| formula | space group | system | theory | remark | result | experimental value |
|---|---|---|---|---|---|---|
| cubic CsPbI3 | - | - | PBE+D3 | - | formation energy -1.35 eV/atom | CsPbI3 (Pnma): formation enthalpy -1.117 eV/atom (solution calorimetry in DMSO) |
| Pb3Sn2TiO9 | Pm | -0.8% biaxial strain in the (001) plane | PBEsol | - | volume 13.3 Å³/atom | - |
| Pb6SnSe7 | I4/mmm | -2% uniaxial strain along [001] | PBE | - | lattice constant a 4.390 Å; lattice constant c 42.51 Å; density 7.761 g/cm³; mean distance to the nearest neighbour 3.023 Å; shortest distance from Se to its first shell of neighbours 2.978 Å; longest distance from Se to its first shell of neighbours 3.105 Å | - |
| TaNbN2 | P3m1 | - | PBEsol | - | density of states at the Fermi level 0.252 states/eV per atom; mean Fermi velocity 3.207 10⁵ m/s | - |
| ordered Sn0.25Ge0.5Si0.25O2 | Cmmm, orthorhombic | - | PBE | doubtful: it includes the strain energy of another functional's geometry | formation energy -1.74 eV/atom | - |
| cubic InP | F-43m, cubic | +2.4% biaxial strain in the (001) plane, other dimensions held | PBEsol | without LO-TO splitting | highest zone-center phonon 279 cm-1 | unstrained InP (zincblende, F-43m): highest zone-centre phonon 308.2 cm⁻¹ (4.2 K, quoted from earlier work) |
| Cd4S3Se | P3m1 | - | PBEsol | - | elastic constant C33 91.91 GPa; elastic constant C44 14.31 GPa | - |
| SiGe | Imm2 | -0.5% biaxial strain in the (001) plane | Tersoff (force field) | - | volume 22.5 Å³/atom | - |
| HfBiCl | - | two-dimensional (2D) nanosheet, +3% biaxial strain in its plane | PBE | - | mean distance to the nearest neighbour 2.796 Å; height between the outermost atoms 4.128 Å; shortest distance from Hf to its first shell of neighbours 2.628 Å; longest distance from Hf to its first shell of neighbours 2.628 Å | - |
| ordered CdSe0.5Te0.5 | P3m1, trigonal | - | PBE | - | calculated band gap 0.20 eV | - |
| ordered CaZr0.5Ti0.5O3 | P4mm, tetragonal | - | rigid-ion Morse (force field) | doubtful: it relaxed to a cell whose proportions differ from the given one's by over 8% | lowest optical phonon at the zone centre (negative if imaginary) -187.2 cm⁻¹ | - |
| ordered Si2.5Sn0.5C2 | R3m, rhombohedral | at 4.5 GPa | GFN1-xTB (tight binding) | - | density of states within about 0.2 eV of the Fermi level 0.134 states/eV per atom | - |